DFT results

TiSn3S4Se4 (C2/m), neutral Se-on-Sn antisite (next to 2 S and 4 Se), 24-atom cell, from the pure elements by PET-MAD-S 1.6 (machine-learned potential) → formation energy 2.13 eV
PtFe (R-3m) by DFT (PBE) → lattice constant a 2.728 Å, lattice constant c 13.14 Å, density 14.76 g/cm³, mean distance to the nearest neighbour 2.698 Å, shortest distance between two atoms 2.698 Å; vs lab value: PtFe (tetraferroplatinum, P4/mmm): density 15.07 g/cm³
Rb2SnO2 (P212121) by r²SCAN+D3(BJ) → volume 23.7 Å³ per atom; vs lab value: volume 24.10 Å³/atom (diffraction)
In2Al2AsSb3 (Pmm2), indium-site titanium (TiIn) (next to 2 As and 2 Sb), sublattice concentration 1/8 by DFT (PBEsol) → substitution energy 0.67 eV
BeCdSSe (R3m), (11-20) surface, 3.9 Å film by DFT (PBEsol) → calculated smallest direct gap 2.789 eV
PbSnSSe (11-20) surface (R3m), 4.2 Å thick film by HSEsol → ionization energy 5.14 eV
Mn2Fe3, (001) thin film, parent-cubic {310} orientation, thickness of about 13 Å, with replacement of the outermost manganese by cobalt by r2SCAN meta-GGA → work function 4.21 eV
W2Mo5, (001) film, about 10 Å thick ({411} on the underlying cubic axes) by DFT (PBE) → work function 3.83 eV
Y2ScGaN4 (010) surface (Cm), 8.1 Å thick film by r2SCAN meta-GGA → electron affinity 2.51 eV
skippenite (Bi2Se2Te) (R-3m) by HSE06@PBE → calculated smallest direct gap 1.174 eV; vs lab value: Bi2Se2Te (alloy, R-3m): band gap 0.25 eV (ARPES at 10-80 K)
Hf2ZrTiSi4 (Pm), neutral hafnium vacancy (VHf) (site 1 of 2), simulation box of 32 atoms by r2SCAN meta-GGA → density of states within about 0.4 eV of the Fermi level 0.373 states/eV per atom
lonsdaleite-type Sn, phosphorus substitutional (PSn), sublattice concentration 1/36 by PET-MAD-S 1.6 (machine-learned potential) → substitution energy 0.44 eV
MnFe2Ni5 (C222), neutral nickel vacancy (VNi) (site 1 of 4), simulation box of 32 atoms by DFT (PBEsol) → mean outward shift of the defect site's first shell of neighbours -0.026 Å, largest shift of a host atom 0.105 Å
OsRu3P8 (C2/m) by PET-OMat-S (machine-learned potential) → formation energy -0.60 eV per atom
rock-salt ZrN (Fm-3m), neutral Zr vacancy, 32-atom cell by AM05 → density of states within about 0.4 eV of the Fermi level 0.326 states/eV per atom
CGeSi6 (P3m1), (11-20) surface, 5.5 Å film by DFT (PBE) → surface energy 0.80 J/m²